[HSE06] monoclinic In3GaP3As (Pm, #6), -0.75% biaxial strain in the (001) plane (remark: without LO-TO splitting): maximum zone-center phonon frequency (no LO-TO splitting) = 355 1/cm
[PBE0] trigonal dicesium oxide (Cs2O) (P-3m1, #164): computed Eg^dir = 3.365 eV [lab value: Cs2O (R-3m): smallest direct gap 2.2 eV (powder, 4.2 K, optical absorption)]
[HLE17] CdZnTe2 (P3m1): computed Eg^dir = 1.405 eV
[GFN1-xTB (tight binding)] rhombohedral ordered Si0.5Ge0.1Sn0.4 (R3m, #160): frequency of the lowest Γ-point optical mode (negative values denote imaginary frequencies) = 26.19 1/cm
[r²SCAN] tetragonal NaCuC2 (P4/mmm, #123), -1% biaxial strain in the (110) plane (remark: without LO-TO splitting): maximum zone-center phonon frequency (no LO-TO splitting) = 2033 1/cm
[r²SCAN] tetragonal MnPt2Ga (P4/mmm, #123) (remark: not the ground state): density of states within about 0.2 eV of the Fermi energy = 0.255 states/eV per atom, mean carrier speed at the Fermi energy = 6.425 10⁵ m/s, spin polarization P close to the Fermi level = -14.88 %, largest local spin magnetic moment μ_spin = 4.114 Bohr magnetons
[LDA+SOC] trigonal V2TiSiC4 (P3m1, #156), on the lattice of Ta2TiSiC4: density of states within about 0.2 eV of the Fermi energy = 0.669 states/eV per atom
[B1WC] orthorhombic Li5NBr2 (Immm, #71), +3.38% shear strain between [010] and [100]: computed band gap = 3.28 eV
[r²SCAN] rhombohedral Na3MoO3F3 (R3, #146), -4.5% biaxial strain in the (0001) plane, other dimensions held (remark: without LO-TO splitting): maximum zone-center phonon frequency (no LO-TO splitting) = 950 1/cm
[r²SCAN] cubic La3CSb (Pm-3m, #221): cell volume per atom = 27.9 Å³/atom
[r2SCAN+rVV10] B3 beryllium telluride: cell volume per atom = 22.5 Å³/atom
[r2SCAN+D3(BJ)-ATM] triclinic Ta2AgCl12 (P-1, #2): cell volume per atom = 25.5 Å³/atom
[MACE-MPA-0 (machine-learned potential)] tetragonal La2AuO2 (I4/mmm, #139): formation energy from the elements = -2.72 eV per atom
[MACE-MPA-0 (machine-learned potential)] tetragonal Ba2Bi2O5 (P4/mmm, #123): cell volume per atom = 18.7 Å³/atom
[HSE06+BSE] orthorhombic KY2F7 (Cmmm, #65): Eb^exc of the direct-exciton ground state = 1.421 eV, optical gap (lowest bright exciton) = 7.237 eV, real part of the complex refractive index at 589 nm with excitonic effects = 1.528
[GGA-PBEsol] In4Al2NSb5 (Pm): frequency of the lowest Γ-point optical mode (negative values denote imaginary frequencies) = 27.60 1/cm
[HSE06] tetragonal La2CdCu (P4/mmm, #123), on the lattice of La2AgCu: computed band gap = 0.00 eV
[HSE06] CdY2SiO6 (R-3): mass per unit volume = 5.920 g/cm^3, mean NN distance = 1.930 Å, a-axis lattice constant = 5.574 Å, lattice constant c = 12.96 Å, mean bond length between the Y site and its 3 nearest neighbours = 2.222 Å
[r2SCAN+SOC] tetragonal In4NAs2Bi (I-4, #82): cell volume per atom = 26.6 Å³/atom
[r²SCAN] trigonal VTiSn2C4 (P3m1, #156) (remark: without LO-TO splitting): maximum zone-center phonon frequency (no LO-TO splitting) = 703 1/cm
[optB88-vdW] monoclinic AgIn (P21/m, #11): cell volume per atom = 21.9 Å³/atom
[PET-MAD-S 1.6 (machine-learned potential)] Y3CuZrS7 (P63mc): modulus of rigidity (Hill average) = 16.18 GPa, VRH Young's modulus = 45.04 GPa, νH = 0.392, polycrystalline longitudinal elastic wave velocity vl = 4.678 km s⁻¹, vt (polycrystal) = 1.971 km s⁻¹, θD from the mean sound velocity = 238.8 K
[HSE06+BSE] BeS (P-3m1), on the lattice of BeSe: Eb^exc of the direct-exciton ground state = 0.887 eV, optical gap (lowest bright exciton) = 4.958 eV, real part of the complex refractive index at 589 nm with excitonic effects = 2.207
[rVV10] Ge2MnSe4 (R-3m) (remark: doubtful: two programs disagree under rVV10): spin polarization P close to the Fermi level = 15.73 %